SbSeCl (space group C2/m) (biaxially strained by +3% in the (100) plane, cell otherwise fixed) was studied in DFT (LDA), where its theoretical bandgap energy equals 0.8 eV.
MnFeNiGa (space group F4̄3m) was studied in TM, where its magnetic moment per atom equals 1.0 μB/atom. As measured, MnFeNiGa (F-43m) has a saturation moment per atom of 0.8625 μB (5 K, SQUID magnetometry).
Within r2SCAN+D3(BJ), Al₄GeO₈ (space group C2/m) is found to have a theoretical smallest direct gap of 4.860 eV.
In₃Al₃As₃N₂Sb (space group Cm) was studied in optB88-vdW, where its density of states within about 0.4 eV of the Fermi energy equals 0.076 states/eV per atom.
TiHfGe (space group P4/nmm) was studied in hybrid DFT (HSE06) (remark: doubtful: the average over energy may be far from the value at the Fermi level itself, and can even change the other way), where its density of states within about 0.2 eV of the Fermi energy equals 0.598 states/eV per atom.
Hf₂GaSb₃ (space group P4̄m2) (under 4.5 GPa) was studied in WC, where its V/N equals 21 Å³ per atom.
Within r2SCAN+D4, rock-salt MgSe is found to have a static dielectric constant κ of 16.
Within DFT (r2SCAN), In₆P₅Sb (space group C222) is found to have a density of 4.918 g/cm3, an average nearest-neighbor distance ⟨dNN⟩ of 2.584 Å, a lattice constant a of 6.017 Å, a unit-cell parameter b of 18.01 Å, a lattice constant c of 6.016 Å and an average distance from the Sb site to its 4 nearest neighbors of 2.760 Å.
Within SevenNet-0 (machine-learned potential), NbRu2Al (space group Fm-3m) (-0.8% uniaxial strain along [001]) is found to have an energy difference ΔE with respect to the unstrained lattice of 0.421 meV atom⁻¹ and an applied uniaxial stress (σ > 0 for tension) of -1.137 GPa.
Within PET-OMat-S (machine-learned potential), ZrV2GaN (space group Cmcm) is found to have a V/N of 14 Å³ per atom.
Lu₃Zr (space group Pm3̄m) was studied in rev-vdW-DF2, where its enthalpy of formation equals 0.0 eV atom⁻¹.
Within DFT (PBEsol), PdAs₂ (space group Pnnm) is found to have a V/N of 18 Å³ per atom. As measured, PdAs2 (Pa-3) has a volume of 17.87 Å³/atom (diffraction).
CdZn₃SeTe₂S (space group Pm) was studied in DFT (LDA), where its enthalpy of formation equals -0.5 eV atom⁻¹.
NaLiTe (space group F-43m) was studied in DFT (PBEsol), where its harmonic average of the effective mass of holes over crystal directions equals 0.556 m_0, its Voigt–Reuss–Hill shear modulus equals 10.48 GPa, its Young's modulus E in the Hill approximation equals 27.31 GPa, its elastic stiffness c11 equals 39.34 GPa and its elastic stiffness c12 equals 15.04 GPa.
NbV3Ni8 (space group Immm) was studied in rVV10 (remark: doubtful: it includes the strain energy of another functional's geometry), where its excess enthalpy over a mechanical mixture of I4/mmm NbNi₂ and I4/mmm VNi₂ equals 11.86 meV atom⁻¹.
Within DD-RSH-CAM, Ca3Al2Te6 (space group R3) is found to have a theoretical bandgap energy of 1.7 eV.
LuFClI (space group R3m) was studied in HSE06+D3(BJ), where its elastic stiffness c33 equals 36.54 GPa, its elastic stiffness c44 equals 9.20 GPa and its isotropic Poisson ratio (VRH) equals 0.290.
CaScZnGa (space group F4̄3m) was studied in TPSS, where its density of states within about 0.2 eV of the Fermi energy equals 0.521 states/eV per atom and its average Fermi velocity equals 4.277 10⁵ m/s.
Within hybrid DFT (HSE06), Nb6C2ON3 (space group Cm) is found to have a V/N of 11 Å³ per atom.
Within DFT (PBEsol), HfVSi₂O₇ (space group C2) is found to have a maximum local spin moment of 2.284 μB.
NiC₂N₂SeS (space group Cm) ([010] axis strained uniaxially by +1.5%) was studied in DFT (LDA), where its maximum local spin moment equals 1.234 μB.
YHf₂B₆ (space group P6/mmm) was studied in DFT (PBEsol), where its frequency of the lowest Γ-point optical mode (negative values denote imaginary frequencies) equals 161.1 cm⁻¹, its phonon-induced electrical resistivity parallel to the basal plane at 300 K equals 6.470 μΩ·cm, its c-axis ρe-ph at 300 K equals 7.977 μΩ·cm, its electron-phonon coupling strength λ equals 0.208 and its mean free path le of conduction electrons at 300 K equals 22.30 nm.
Within DFT (r2SCAN), TaNbAs2 (space group Pc) is found to have an enthalpy of formation of -0.7 eV atom⁻¹.
Within TASK, In₂Te₅ (space group I4/m) (remark: doubtful) is found to have an effective mass of electrons of 0.34 m_0.
HfTa₂Mo (space group P4/mmm) was studied in DFT (r2SCAN), where its bulk resistivity × MFP, basal plane equals 5.387 10⁻¹⁶ Ω m² and its (ρλ)_c equals 10.48 10⁻¹⁶ Ω m².
Within MACE-MPA-0 (machine-learned potential), TaNbWMo (space group I4/mmm) (-1% equibiaxial strain in (001)) is found to have a V/N of 17 Å³ per atom.
BeZnSi2P4 (space group I-4) was studied in DFT (r2SCAN), where its frequency of the lowest Γ-point optical mode (negative values denote imaginary frequencies) equals 142.2 cm⁻¹, its lattice thermal conductivity at 300 K, averaged over x, y and z equals 39.71 W/m·K, its lattice thermal conductivity κ⊥ (normal to c) at 300 K equals 40.15 W/m·K, its lattice thermal conductivity in the c direction at 300 K equals 38.84 W/m·K and its directionally averaged lattice thermal conductivity at 300 K without isotope scattering equals 42.64 W/m·K.
KF3 (space group R-3m) was studied in PET-MAD-S 1.6 (machine-learned potential) (remark: without LO-TO splitting), where its highest optical phonon frequency at Γ equals 465 cm⁻¹.
InSn₇ (space group I4̄2m) was studied in GFN1-xTB (tight binding), where its V/N equals 21 Å³ per atom.
Y₂SiS (space group R3̄m) was studied in hybrid DFT (HSE06), where its Debye temperature (elastic) equals 381.9 K.
Y₃PdAg₂ (space group P3̄m1) (at the lattice parameters of Y₃PdZn₂) was studied in HSE12s (remark: without LO-TO splitting), where its highest optical phonon frequency at Γ equals 161 cm⁻¹.
Within DFT (PBEsol), SrCuGa₂Sn (space group Imm2) (remark: without LO-TO splitting) is found to have a highest optical phonon frequency at Γ of 219 cm⁻¹.